LiN3 [R-3m] was studied in HSEsol (remark: without LO-TO splitting), where its top zone-centre optical mode equals 2370 1/cm. Experiment gives LiN3 (C2/m) a highest zone-centre phonon of 2092 cm⁻¹ (infrared-active asymmetric azide stretch).
Nb5Ag [Cmmm] (+1.5% uniaxial strain along [100]) was studied in hybrid DFT (HSE06) (remark: without LO-TO splitting), where its top zone-centre optical mode equals 239 1/cm.
Ta2TiNi [P4mm] was studied in MACE-MPA-0 (machine-learned potential) (remark: without LO-TO splitting), where its top zone-centre optical mode equals 219 1/cm.
Within DFT-LDA, Au3Zn [P4/mmm] (remark: without LO-TO splitting) is found to have a top zone-centre optical mode of 210 1/cm.
Within PET-OMat-S (machine-learned potential), VPtNi [P-6m2] (remark: without LO-TO splitting) is found to have a top zone-centre optical mode of 266 1/cm.
K4ZnSb2 [R-3m] (-1% biaxial strain in the (10-10) plane) was studied in hybrid DFT (HSE06) (remark: without LO-TO splitting), where its top zone-centre optical mode equals 283 1/cm.
Within PET-MAD-S 1.6 (machine-learned potential), Ba2LaAgF8 [I4/mmm] (remark: without LO-TO splitting) is found to have a top zone-centre optical mode of 390 1/cm.
CsK2RhCl6 [R-3] (at 6 GPa) was studied in SevenNet-0 (machine-learned potential) (remark: without LO-TO splitting), where its top zone-centre optical mode equals 300 1/cm.
LiSrSb [P4/nmm] was studied in SOGGA (remark: without LO-TO splitting), where its top zone-centre optical mode equals 367 1/cm.
CsCl-type RhIn [Pm-3m] (-1.6% biaxial strain in the (110) plane) was studied in DFT-LDA (remark: without LO-TO splitting), where its top zone-centre optical mode equals 210 1/cm.
Within DFT (PBEsol), La2Rh3Al [R-3m] (remark: without LO-TO splitting) is found to have a top zone-centre optical mode of 343 1/cm.
Within PET-MAD-S 1.6 (machine-learned potential), CuInSTe [I212121] (remark: without LO-TO splitting) is found to have a top zone-centre optical mode of 283 1/cm.
Within DFT (PBEsol), Mo7Ge [Pm-3] (remark: without LO-TO splitting) is found to have a top zone-centre optical mode of 259 1/cm.
Within HISS, La2ZnAl3 [R-3m] (on the lattice of Sc2ZnAl3) (remark: without LO-TO splitting) is found to have a top zone-centre optical mode of 451 1/cm.
Within DFT (PBEsol), Pd2CuSn4 [R-3m] (+1.6% biaxial strain in the (10-10) plane) (remark: without LO-TO splitting) is found to have a top zone-centre optical mode of 207 1/cm.
Within PET-OMat-S+D3(BJ) (machine-learned potential), Cd3ZnSTe3 [R3m] (-3% biaxial strain in the (11-20) plane) (remark: without LO-TO splitting) is found to have a top zone-centre optical mode of 278 1/cm.
ZrAuCu4 [F-43m] was studied in PET-OMat-S (machine-learned potential) (remark: without LO-TO splitting), where its top zone-centre optical mode equals 322 1/cm.
BeGaAlTe4 [I-4] (+1.6% biaxial strain in the (001) plane, other dimensions held) was studied in HISS+SOC (remark: without LO-TO splitting), where its top zone-centre optical mode equals 444 1/cm.
Within DFT (r2SCAN), Cu2InGaO4 [P2/m] (remark: without LO-TO splitting) is found to have a top zone-centre optical mode of 696 1/cm.
CdO [Fm-3m] was studied in PBEsol+D3(BJ) (remark: without LO-TO splitting), where its top zone-centre optical mode equals 273 1/cm. Measurements on it find a highest zone-centre phonon of 262 cm⁻¹ (rocksalt, infrared measurements).
Within DFT (r2SCAN), Ca6ZrSe8 [Fm-3m] (remark: without LO-TO splitting) is found to have a top zone-centre optical mode of 263 1/cm.
ordered Mg0.5Zn0.5S [R3m] was studied in DFT (PBEsol) (remark: without LO-TO splitting), where its top zone-centre optical mode equals 362 1/cm.
Ga4SnBi2Se [I-42m] was studied in DFT (r2SCAN) (remark: without LO-TO splitting), where its top zone-centre optical mode equals 217 1/cm.
Within rVV10, V3MoS5Se3 [P3m1] (on the lattice of W3MoS5Se3) (remark: without LO-TO splitting) is found to have a top zone-centre optical mode of 429 1/cm.